Within PET-OMAD-S (machine-learned potential), Au5Ag2 (space group R-3m) (+0.75% biaxial strain in the (0001) plane) is found to have a strain-induced change in total energy of 0.938 meV per atom and an average in-plane stress (tensile positive) of 1.161 GPa.

As measured, CdTe (F-43m) has a volume of 34.01 Å³/atom (diffraction). wurtzite CdTe (space group P6₃mc, hexagonal) was studied in PET-MAD-S 1.6 (machine-learned potential), where its atomic volume equals 35.2 Å^3/atom.

CrMoB4 (space group P-6m2) was studied in PET-OMat-S (machine-learned potential), where its atomic volume equals 8.5 Å^3/atom.

Within DFT (PBEsol), intermetallic Mo₆AlPt (space group Pm3̄, cubic) is found to have an a-axis length of 4.943 Å, a mass per unit volume of 10.97 g/cc and a mean NN distance of 2.514 Å.

GeS₃SeSn (space group P3m1, trigonal) was studied in vdW-DF-cx (remark: doubtful: it includes the strain energy of another functional's geometry), where its E_form equals -0.38 eV/atom.

A 2D slab of HfPt₂SSe₅ was studied in DFT (PBE), where its calculated Eg (direct) equals 1.079 eV.

In the lab, unstrained HfO2 (phase not stated) shows a band gap of 5.8 eV (approximate value). HfO2 (space group P42/nmc) (+3% uniaxial strain along [100]) was studied in GW (G0W0@LDA), where its calculated energy band gap equals 6.30 eV.

Within DFT (PBEsol), cubic perovskite F₃MnRb is found to have an atomic volume of 14.9 Å^3/atom.

rock-salt SiC (space group Fm-3m) was studied in r2SCAN meta-GGA (remark: doubtful: it includes the strain energy of another functional's geometry), where its energy relative to the P63mc (form 1) phase equals 854.7 meV per atom.

In the lab, unstrained In2S3 (beta, I41/amd) shows a highest zone-centre phonon of 368 cm⁻¹ (300 K, Raman). ε-In₂S₃ (+1.6% biaxial strain in the (0001) plane) was studied in MACE-MPA-0 (machine-learned potential) (remark: without LO-TO splitting), where its top zone-centre optical mode equals 299 1/cm.

AsGa₂N (space group Cm, monoclinic) was studied in revTPSS (remark: doubtful: it includes the strain energy of another functional's geometry), where its E_form equals -0.23 eV/atom.

Within DFT (PBEsol), VTi2GeSi5 (space group I4mm) (on the lattice of VW2GeSi5) is found to have a D(E) averaged from about 0.2 eV below to about 0.2 eV above EF of 0.650 states/eV per atom.

Within DFT-LDA, GeSi₃TiV (space group C2, monoclinic) is found to have a calculated energy band gap of 0.00 eV.

the calcium copper oxide CaCu₂O₄ (space group I4₁/a, tetragonal) (-4.5% biaxial strain in the (001) plane, other dimensions held) was studied in r2SCAN meta-GGA, where its strain-induced change in total energy equals 41.85 meV per atom and its average in-plane stress (tensile positive) equals -14.43 GPa.

V2AlC MAX phase (space group P63/mmc) (-2% biaxial strain in the (0001) plane) was studied in PET-OMAD-S (machine-learned potential), where its strain-induced change in total energy equals 10.41 meV per atom and its average in-plane stress (tensile positive) equals -7.412 GPa.

Within DFT (PBEsol), Ge₂O₈SiSn (space group Imm2, orthorhombic) is found to have a bulk elastic modulus of 228 GPa.